First-principles data

rock-salt HfC [Fm-3m], -2.4% biaxial strain in the (001) plane
functional: DFT-PBE
DOS within ~0.2 eV of EF: 0.141 states/eV per atom
strain energy Es: 27.72 meV/atom
mean biaxial stress (tension positive): -15.73 GPa

Li2IrReO6 [R-3]
functional: PET-OMat-S (machine-learned potential)
cell volume per atom: 10.2 A^3/atom

pyrite-type SnO2
functional: rigid-ion Morse (force field)
cell volume per atom: 11.1 A^3/atom
experimental value: SnO2 (P42/mnm): volume 11.92 Å³/atom (diffraction)

trigonal Cd4Zn2S3Se3 [P3m1, trigonal]
functional: Stillinger-Weber (force field)
C44: 33.68 GPa

Y2Mn2O7 [Fd-3m], -2.25% uniaxial strain along [001], other dimensions held
functional: DFT-PBEsol
electron band mass: 1.11 m₀

orthorhombic HfSnO4 [Cmmm, orthorhombic], -0.5% biaxial strain in the (001) plane
functional: hybrid DFT (HSE06)
theoretical E_gap: 4.13 eV

orthorhombic BaSrTi2O6 [Imm2, orthorhombic], +3.6% biaxial strain in the (010) plane, other dimensions held
functional: DFT-PBE
electron band mass: 1.05 m₀

tetragonal ordered In0.25Sc0.75N [P4/mmm, tetragonal]
functional: PET-OMat-S (machine-learned potential)
bulk modulus B0: 182 GPa

orthorhombic Li2SO4 [Cmcm, orthorhombic]
functional: HSE06@PBE
theoretical Eg (direct): 8.546 eV

monoclinic Pb2SnSeTe2 [Cm, monoclinic], -2.25% biaxial strain in the (100) plane
functional: MACE-MPA-0 (machine-learned potential)
strain energy Es: 5.120 meV/atom
mean biaxial stress (tension positive): -1.113 GPa

ZnGeTi2O6 [R3], -1% biaxial strain in the (0001) plane
functional: DFT (r2SCAN)
unit cell dimension a: 5.089 angstrom
lattice parameter c: 14.79 angstrom
ρ: 4.952 g/cm^3
mean distance to the closest neighbouring atom: 1.915 angstrom
minimum first-shell distance around O: 1.865 angstrom
distance from O to its farthest first-shell neighbor: 2.055 angstrom

orthorhombic Ag2CuIn [Pmm2, orthorhombic]
functional: DFT (r2SCAN)
ρ: 9.667 g/cm^3
mean distance to the closest neighbouring atom: 2.819 angstrom
unit cell dimension a: 4.631 angstrom
cell length b: 5.993 angstrom
lattice parameter c: 4.878 angstrom
avg. NN distance at the In site (12 neighbors): 2.889 angstrom